DFT results

Crystal; Space group; Case; Functional; Remark; Result; lab value
PdSbSe; P213; neutral C interstitial, 24-atom cell, from the pure elements; PET-OMat-S (machine-learned potential); -; formation energy E_f 3.84 eV; -
Cs2Al2P2O9; P-1; neutral point defect V_Al, 45 atoms per supercell; BLYP; doubtful: the moment doesn't fit the electron count, so bands are partly filled on this k-mesh; "total spin magnetic moment of the cell 2.276 μ_B; highest spin magnetic moment among all atomic sites 0.698 μ_B"; -
BaCoNiP2; I-4m2; (100) face, 7.6-Å-thick slab; rMS-RPBEl; -; DOS near EF (about ±0.2 eV) 0.577 states/eV per atom; -
CdZn2SeTe2; I-4m2; (100) face, 8.6-Å-thick slab; PBEsol+D3; -; electron affinity χ 3.79 eV; -
MgBeZn2Te4; P3m1; neutral point defect Be_Zn (site 1 of 2), 32-atom simulation cell, with respect to the elemental phases; r2SCAN+SOC; doubtful: it includes the strain energy of another functional's geometry; formation energy E_f 0.34 eV; -
In2Ga6Se7S; P3m1; Cl substituting for Se (site 3 of 7), 1 in 21; LDA; doubtful: it includes the strain energy of another functional's geometry; substitution energy E_sub 0.52 eV; -
BaRh4O8; R-3m; point defect S_O (site 1 of 2), sublattice concentration 1/16; MS-PBEl; doubtful: it includes the strain energy of another functional's geometry; substitution energy E_sub 0.97 eV; -
CuCo2As2O8; P-1; Ge substituting for As, 1 in 8; HSE; doubtful; computed widest gap in the density of states around EF 1.105 eV; -
Mn3Ir; Pm-3m; -; r²SCAN; -; a-axis lattice constant 3.911 Å; a = 3.77 Å
MgO2; Pa-3; Ge substituting for Mg, 1 in 16; SG4; -; substitution energy E_sub 4.60 eV; -
Ga7N3SbAs3; R3; -; r²SCAN; -; atomic volume 17.7 Å³ per atom; -
Ag2TiTe3; Cmc2_1; -; SevenNet-0 (machine-learned potential); -; formation energy -0.27 eV atom⁻¹; -
ScRhCu2; P4/mmm; neutral point defect Rh_Cu, 32 atoms per supercell; HSE12s; -; DOS near EF (about ±0.4 eV) 0.146 states/eV per atom; -
TaRuO4; I4_1md; (110) face, 7.2-Å-thick slab; r²SCAN; -; "mean nearest-neighbor separation 1.917 Å; geometric slab thickness excluding atomic radii 6.787 Å; min. internuclear distance 1.846 Å"; -
Mg5Bi; R32; (10-10) face, 4.8-Å-thick slab; r²SCAN; -; "mean nearest-neighbor separation 3.024 Å; geometric slab thickness excluding atomic radii 4.679 Å; min. internuclear distance 2.932 Å"; -
Ca2MgPd4Sb3; P-4m2; neutral point defect Ca_Sb (5-fold site), 30 atoms per supercell; r²SCAN; -; "mean outward NN displacement Δr around the defect 0.243 Å; max. displacement of host atoms 0.374 Å"; -
Cu2HfS3; P2_1/m; (100) face, 12.1-Å-thick slab; r²SCAN; -; valence band maximum below the vacuum level 5.06 eV; -
Sc6MnAs2; P-62m; (10-10) surface, 6.2 Å film; r2SCAN+rVV10; -; DOS near EF (about ±0.2 eV) 1.144 states/eV per atom; -
La2Au3CuAl4; P-4m2; -; HSE; -; computed band-gap energy 0.00 eV; -
HfZrNb2Se6Te2; Pm; -; GGA-PBEsol; doubtful: it includes the strain energy of another functional's geometry; enthalpy of mixing ΔH_mix from the Pm end members HfNbSe3Te and ZrNbSe3Te 2.791 meV/atom; -
Hf2PtSe4Te2; Cm; -; vdW-DF3-opt2; -; formation energy -0.84 eV atom⁻¹; -
TaPd2; I4/mmm; (001) surface, 16.7 Å film; optB88-vdW; -; DOS near EF (about ±0.2 eV) 0.634 states/eV per atom; -
Zr2Co2Au; P4/mbm; -; GGA-PBEsol; -; "a-axis lattice constant 6.887 Å; unit-cell parameter c 3.293 Å"; -
Cu4Si2Se5S; Cm; -; PET-OMAD-S (machine-learned potential); -; "Hill shear modulus 30.29 GPa; E_VRH 80.07 GPa; highest zone-center phonon frequency of the computed cell 427.8 cm-1; enthalpy of mixing ΔH_mix from the Cmc21 end members Cu2SiS3 and Cu2SiSe3 6.820 meV/atom; VRH Poisson's ratio 0.322; polycrystalline longitudinal sound velocity 4.710 km/s"; -